Simulation summary

trigonal ordered Hg0.5Zn0.5Te [No. 156] by PBEsol => a 4.435 angstrom, lattice constant c 7.326 angstrom, theoretical density 6.936 g/cm^3, average nearest-neighbor distance ⟨d_NN⟩ 2.685 angstrom, shortest nearest-neighbor distance 2.636 angstrom
Li [Im-3m], (110) surface, 4.9 Å film by PBE => E_surf 0.49 J/m2
AlN [F-43m], neutral Al vacancy, 32-atom cell, Al-rich by SevenNet-0 (machine-learned potential) => energy of formation 9.45 eV
hexagonal ordered InSe0.5S0.5 [No. 186], nanosheet, 3 layers by r2SCAN+D3(BJ) (remark: doubtful) => ionisation energy 6.21 eV
monoclinic ordered Ge0.5Si0.5O2 [No. 5], F replacing O (site 5 of 5), 1 in 24 by SevenNet-l3i5 (machine-learned potential) => energy of substitution 1.32 eV
trigonal SnGe4Si(11-20) [No. 156], 4.1 Å film, hydrogen-capped by PBE => electron affinity χ 3.22 eV
GeSb2Te4 [R3m], sheet, 1 layer by HSE06 => theoretical lowest direct bandgap 0.740 eV
cubic ordered BaZr0.5Ti0.5O3 [No. 225], N replacing O, 16.7% N by PBEsol+U => M_tot per cell 1 μ_B, largest local magnetic moment (spin contribution) 0.594 μ_B
rhombohedral SrHg [No. 166] by revPBE => mean density of states in a window of roughly ±0.4 eV centred on E_F 0.614 states/eV per atom, intraband plasma frequency ω_p (isotropic average) 5.148 eV, basal-plane Drude plasma energy ħω_p 5.161 eV, ħω_p,c 5.122 eV, orientationally averaged ρλ figure of merit 15.29 10⁻¹⁶ Ω m², bulk resistivity × MFP, basal plane 15.34 10⁻¹⁶ Ω m²
TaN, (10-10) film, about 8 Å thick, with V for the outermost Ta by PBE => average nearest-neighbor distance ⟨d_NN⟩ 2.049 angstrom, vertical distance between the top and bottom atoms 5.301 angstrom, distance from a substituent to the closest unsubstituted atom of the slab 1.978 angstrom
orthorhombic Mg6CuSb [No. 38], In replacing Mg (next to 10 Mg and 2 Sb), 2.08% In by r2SCAN => a 4.980 angstrom, lattice constant b 6.150 angstrom, lattice constant c 11.08 angstrom, average nearest-neighbor distance at the 12-coordinate dopant site 3.123 angstrom, change in cell volume per atom -0.310 %
tetragonal ordered Zr0.5Ti0.5O2(100) [No. 119], 5.9 Å film by PBEsol => ionisation energy 6.69 eV
monoclinic Hf2P3I3 [No. 6], Se replacing I (next to 4 Hf), 8.33% Se by PBE+D3(BJ) => a 5.676 angstrom, lattice constant b 3.800 angstrom, lattice constant c 9.210 angstrom, average nearest-neighbor distance at the 4-coordinate dopant site 2.915 angstrom, change in cell volume per atom -2.248 %
cubic SrTiO3 [Pm-3m], V substituting for Ti, 12.5% V by PBEsol (remark: doubtful) => M_tot per cell 0.333 μ_B, largest local magnetic moment (spin contribution) 0.266 μ_B
trigonal RuNi2Si6(10-10) [No. 164], 10.0 Å film by PBEsol => average nearest-neighbor distance ⟨d_NN⟩ 2.315 angstrom, film thickness (nucleus to nucleus) 8.679 angstrom, shortest nearest-neighbor distance 2.223 angstrom
rutile SnO2 [P42/mnm], neutral F interstitial, 24-atom cell by HSE03 => theoretical widest DOS gap near the Fermi level E_F 1.596 eV, theoretical electronic gap between occupied and empty levels 1.596 eV, M_tot per cell 1 μ_B, largest local magnetic moment (spin contribution) 0.378 μ_B; vs observed: undoped SnO2 (rutile, P42/mnm): band gap 3.8 eV (powder, UV-vis-NIR diffuse reflectance)
orthorhombic ordered Ba0.5Sr0.5F2(100) [No. 31], 4.0 Å film by HSE06@PBE => ionisation energy 9.55 eV
WC-type NbN by AM05 => V/N 10.8 Å^3/atom; vs observed: volume 10.44 Å³/atom (diffraction)
MgO, Au replacing Mg, 6.25% Au by PBEsol => M_tot per cell 0.999 μ_B, largest local magnetic moment (spin contribution) 0.491 μ_B
tetragonal CrNbO4 [No. 119] by PBE => a 3.913 angstrom, lattice constant c 9.570 angstrom, theoretical density 4.735 g/cm^3, average nearest-neighbor distance ⟨d_NN⟩ 1.991 angstrom, mean bond length at the Nb site for 6-fold coordination 1.991 angstrom
trigonal ordered Si0.5Ge0.25Sn0.25(11-20) [No. 156], 8.2 Å film, hydrogen-capped by LDA => electron affinity χ 3.61 eV
trigonal Sn3S5Se [No. 156], Br replacing Se, 1 in 4 by PBE+D3(BJ) => a 3.702 angstrom, lattice constant c 17.67 angstrom, average nearest-neighbor distance at the 3-coordinate dopant site 2.869 angstrom, change in cell volume per atom 0.643 %
monoclinic Sc2Al2SiO8 [No. 8] by PBE => V/N 11.2 Å^3/atom
trigonal In2GaP2Sb [No. 156] by PBE => a 4.259 angstrom, lattice constant c 10.56 angstrom, theoretical density 4.834 g/cm^3, average nearest-neighbor distance ⟨d_NN⟩ 2.579 angstrom, shortest nearest-neighbor distance 2.547 angstrom
rhombohedral ordered Ta0.5Nb0.5C [No. 166], neutral vacant Ta site, 28-atom cell by PBEsol => avg. 1NN radial relaxation around the defect (+ outward, − inward) 0.046 angstrom, greatest distance moved by any host atom 0.109 angstrom
orthorhombic BaFe2OS2(100) [No. 59], 3.8 Å film by PBEsol => electron affinity χ 4.08 eV
trigonal MgSiN2(11-20) [No. 156], 7.8 Å film by PBE0@PBE => theoretical lowest direct bandgap 3.710 eV; vs observed: MgSiN2 (Pna21): smallest direct gap 6.35 eV (film, optical transmittance)
monoclinic ordered PbSn2Se1.5Te1.5(110) [No. 10], 3.8 Å film by PBEsol => electron affinity χ 4.19 eV
TaVN2 [P-6m2] by PET-MAD-S 1.6 (machine-learned potential) => V/N 9.8 Å^3/atom
diamond cubic Si [Fd-3m], (110) surface, 9.6 Å film, hydrogen-capped by PBE => ionisation energy 4.72 eV
hexagonal Mg3Au(0001) [No. 194], 17.1 Å film by PBEsol => mean density of states in a window of roughly ±0.2 eV centred on E_F 0.343 states/eV per atom
Cd4SSeTe2 [R3m], neutral Se vacancy, 32-atom cell, from the pure elements by PBEsol => energy of formation 2.73 eV